DFT results

Task: estimate the r²SCAN+SOC result for CdHgSTe (space group P3m1, #156) (uniaxial strain ε = +0.5% along [0001]).
Answer: volume 30.4 Å³/atom

Task: estimate the DFT (PBE) result for CaMnIrP2 (space group I-4m2) (on the lattice of CaMnCoP2).
Answer: density of states within about 0.2 eV of the Fermi level 0.555 states/eV per atom

Q: What does PET-OMat-S (machine-learned potential) give for TiCoAl4 (space group R-3m, #166) (remark: without LO-TO splitting)?
A: The highest zone-center phonon is 355 cm-1.

Q: What does DFT-LDA give for PbBi2ZrO6 (space group R3, #146) (R3 ordering, 40% unlike pairs)?
A: The lattice constant a is 6.027 Å, the lattice constant c is 14.23 Å, the density is 9.042 g/cm³ and the mean distance to the nearest neighbour is 2.171 Å.

Q: What does MACE-MPA-0 (machine-learned potential) give for In2O (indium suboxide) (space group Pn-3m, #224)?
A: The volume is 22.2 Å³/atom.

Task: estimate the DFT (PBEsol) result for MgCdSnGeO6 (space group R3, #146) (uniaxial strain ε = -1% along [1-100]).
Answer: hole mass (harmonic mean over directions) 1.929 m_e, energy relative to the unstrained cell 0.848 meV/atom and uniaxial stress, positive in tension -2.428 GPa

Task: estimate the HSE06@PBE result for Ge2Si (space group Imma).
Answer: calculated smallest direct gap 0.976 eV

Task: estimate the PET-MAD-S 1.6 (machine-learned potential) result for Mg2ZnO3 (space group Immm) (+2% biaxial strain in the (010) plane, other dimensions held).
Answer: energy relative to the unstrained cell 8.201 meV/atom and mean in-plane stress, positive in tension 6.576 GPa

Task: estimate the DFT (PBEsol) result for GaAl2BAs4 (space group P3m1, #156).
Answer: formation energy -0.13 eV/atom

Q: What does PBE+D3(BJ) give for HfGeTi2O8 (space group Pmm2) (+0.75% shear strain between [010] and [001])?
A: The mean distance to the nearest neighbour is 1.898 Å, the shortest distance from Hf to its first shell of neighbours is 1.927 Å and the longest distance from Hf to its first shell of neighbours is 2.028 Å.

Task: estimate the DFT-LDA result for Se (selenium) (space group P3_121, #152).
Answer: density 5.746 g/cm³, mean distance to the nearest neighbour 2.447 Å, lattice constant a 3.929 Å, lattice constant c 5.123 Å and mean distance from the Se site to its 2 nearest neighbours 2.447 Å
Experimentally, it has a = 4.3, c = 4.89 Å (diffraction). Experimentally, Se (phase not stated) has a density of 4800 kg/m³ (at STP).

Q: What does DFT-LDA give for ZrTaSi4 (space group F222) (on the lattice of TiTaSi4)?
A: The mean distance to the nearest neighbour is 2.512 Å and the mean distance from the Zr site to its 14 nearest neighbours is 2.814 Å.

Task: estimate the WC result for cubic BaSi2 (space group P4132).
Answer: volume 24.9 Å³/atom
When BaSi2 (P-3m1) is measured, the volume is 25.20 Å³/atom (diffraction).

Q: What does PET-MAD-S 1.6 (machine-learned potential) give for ZrMoCN (space group R3m, #160)?
A: The formation energy is -0.85 eV/atom.

Task: estimate the DFT (PBE) result for In2AlAs3 (space group I-4m2, #119).
Answer: volume 27.4 Å³/atom

Task: estimate the DFT (PBE) result for rock-salt TiN (space group Fm-3m).
Answer: density of states within about 0.2 eV of the Fermi level 0.427 states/eV per atom and mean Fermi velocity 6.981 10⁵ m/s

Q: What does DFT (PBE) give for Na2TaNbO6 (space group R-3, #148) (uniaxial strain ε = -1% along [0001])?
A: The mean transverse strain is 0.257 %.

Q: What does DFT (PBE) give for MgZnO2 (space group P-4m2, #115) (+2% biaxial strain parallel to (001)) (remark: without LO-TO splitting)?
A: The highest zone-center phonon is 515 cm-1.

Task: estimate the DFT (PBE) result for rock-salt scandium nitride (space group Fm-3m, #225) (-3% biaxial strain parallel to (001)).
Answer: volume 11.0 Å³/atom
In the lab, unstrained ScN (Fm-3m) shows a volume of 10.94 Å³/atom (diffraction).

Task: estimate the PET-MAD-S 1.6 (machine-learned potential) result for BiGaO3 (space group P63/mmc) (at 3 GPa).
Answer: volume 13.2 Å³/atom

Q: What does DFT (PBEsol) give for Pb2SbNbO6 (space group Amm2, #38)?
A: The calculated smallest direct gap is 0.861 eV.

Q: What does DFT (PBEsol) give for BaPbZr2O6 (space group Cm)?
A: The lowest optical phonon at the zone centre (negative if imaginary) is -28.80 cm⁻¹.

Q: What does r²SCAN+rVV10 give for W3MoO12 (space group P4, #75) (-3% biaxial strain parallel to (001))?
A: The hole mass (harmonic mean over directions) is 0.936 m_e, the energy relative to the unstrained cell is 17.99 meV/atom and the mean in-plane stress, positive in tension is -7.798 GPa.

Q: What does DFT (PBEsol) give for CdZn3Te4 (space group P-43m, #215)?
A: The lowest optical phonon at the zone centre (negative if imaginary) is 42.73 cm⁻¹ and the birefringence (extraordinary less ordinary index) is 0.000.